{"compound": "trigonal F6 Ga1 In1 Mn1", "space_group": "P312", "system": "-1.5% isotropic strain within the (0001) plane", "method": "mTASK", "maximum local spin moment [μB]": 4.742}
{"compound": "Sr2Zn2In2Al3Ga", "space_group": "C2", "system": "on the lattice of Sr2Zn2In2Cd3Ga", "method": "DFT (r2SCAN)", "calculated band gap [eV]": 0.0}
{"compound": "MoPt2Au", "space_group": "P4/mmm", "method": "HSE12s", "incompressibility [GPa]": 230}
{"compound": "Zr6RuIn2", "space_group": "P-62m", "method": "WC", "DOS within ~0.2 eV of EF [states/eV per atom]": 1.217}
{"compound": "orthorhombic In1 N2 Y1", "space_group": "Pmn2_1", "method": "DFT (PBEsol)", "V/N [Å³ per atom]": 17}
{"compound": "chalcopyrite copper indium diselenide", "space_group": "I-42d", "system": "+2.4% isotropic strain within the (110) plane", "method": "DFT-LDA", "remark": "without LO-TO splitting", "ω_max(Γ) [cm⁻¹]": 211, "measured": "unstrained CuInSe2 (I-42d): highest zone-centre phonon = 212 cm⁻¹ (unpolarised far-infrared reflectivity)"}
{"compound": "tetragonal Cd4 S1 Se2 Te1", "space_group": "P4mm", "method": "PET-MAD-S 1.6 (machine-learned potential)", "incompressibility [GPa]": 54}
{"compound": "PtCo2Cu3", "space_group": "P-6m2", "method": "AM05", "DOS within ~0.2 eV of EF [states/eV per atom]": 0.898, "degree of spin polarisation around EF [%]": -62.81, "maximum local spin moment [μB]": 1.804}
{"compound": "cubic Au4 La1 Zn1", "space_group": "F-43m", "system": "in the LaPt4Zn lattice", "method": "DFT (PBEsol)", "DOS within ~0.2 eV of EF [states/eV per atom]": 0.466, "free-carrier plasma energy averaged over all directions [eV]": 3.045, "(ρλ)_avg over directions [10⁻¹⁶ Ω m²]": 20.72}
{"compound": "GaBNAs", "space_group": "P-6m2", "method": "HSE06+D3(BJ)", "calculated minimum vertical band gap [eV]": 0.620}
{"compound": "rhombohedral I2 K1 Tl1", "space_group": "R3m", "method": "r²SCAN+SOC", "hole conductivity effective mass (directional harmonic mean) [m_0]": 1.472}
{"compound": "tetragonal C1 Ge2 Pb2 Ta1", "space_group": "I-4m2", "method": "DFT-LDA", "DOS within ~0.2 eV of EF [states/eV per atom]": 0.509}
{"compound": "orthorhombic Bi1 Ca2 Cd2 K4 Sb3", "space_group": "Fmm2", "method": "PET-MAD-S 1.6 (machine-learned potential)", "V/N [Å³ per atom]": 35}
{"compound": "LuInOSe2", "space_group": "P4/nmm", "method": "DFT (PBEsol)", "calculated minimum vertical band gap [eV]": 0.532}
{"compound": "monoclinic Bi1 Br1 Ca1 S2", "space_group": "C2/m", "system": "(010) biaxial strain, ε∥ = +3%, ε⊥ = 0", "method": "DFT (r2SCAN)", "mean nearest-neighbor separation [Å]": 2.719, "minimum distance from Br to its nearest neighbors [Å]": 2.869, "largest Br–ligand distance in the first coordination shell [Å]": 2.869}
{"compound": "rhombohedral Al1 Ge2 O6 Ta1", "space_group": "R-3m", "method": "hybrid DFT (HSE06)", "calculated minimum vertical band gap [eV]": 3.268, "hole conductivity effective mass (directional harmonic mean) [m_0]": 0.688, "isotropic shear modulus μ (Hill approximation) [GPa]": 87.76, "VRH-averaged elastic modulus E [GPa]": 220.1, "Hill-averaged Poisson ratio": 0.254, "polycrystalline longitudinal sound velocity [km/s]": 6.506}